| Formula | Space group | System | lab value | Method | Remark | Highest optical phonon frequency at Γ [cm⁻¹] |
|---|---|---|---|---|---|---|
| trigonal CuAsSe | P-3m1, no. 164 | - | - | DFT (LDA) | without LO-TO splitting | 272 |
| rhombohedral In3Ga4As7 | R3m, no. 160 | - | - | PET-OMat-S+D3(BJ) (machine-learned potential) | without LO-TO splitting | 260 |
| cubic MgF2 | Pa-3, no. 205 | - | MgF2 (P42/mnm): highest zone-centre phonon 515 cm⁻¹ (polarized Raman scattering at room temperature) | DFT-PBEsol | without LO-TO splitting | 459 |
| cubic ScHfRh2 | Fm-3m, no. 225 | - | - | SevenNet-l3i5 (machine-learned potential) | without LO-TO splitting | 198 |
| monoclinic KSnHI2 | P21/m, no. 11 | - | - | rVV10 | without LO-TO splitting | 1383 |
| NaHI2 | I4/mcm | - | - | DFT-r2SCAN | without LO-TO splitting | 756 |
| NiPtBr6 | R-3 | - | - | PET-OMat-S (machine-learned potential) | not the ground state; without LO-TO splitting | 197 |
| trigonal LaYCN2O2 | P3m1, no. 156 | under 5 GPa pressure | - | HISS+SOC | without LO-TO splitting | 2228 |
| infinite-layer SrCuO2 | P4/mmm, no. 123 | - | SrCuO2 (Cmcm): highest zone-centre phonon 580 cm⁻¹ (single crystal, polarized far-infrared reflectivity fit) | DFT-PBEsol | without LO-TO splitting | 519 |
| monoclinic Ta2WO8 | Cm, no. 8 | (001) biaxial strain, ε = +0.75% | - | SevenNet-0 (machine-learned potential) | without LO-TO splitting | 856 |
| NbSi4GeC4 | Cm | - | - | DFT-PBEsol | without LO-TO splitting | 818 |
| tetragonal Ca3Sc2O7 | I4/mmm, no. 139 | - | - | DFT-PBEsol | without LO-TO splitting | 625 |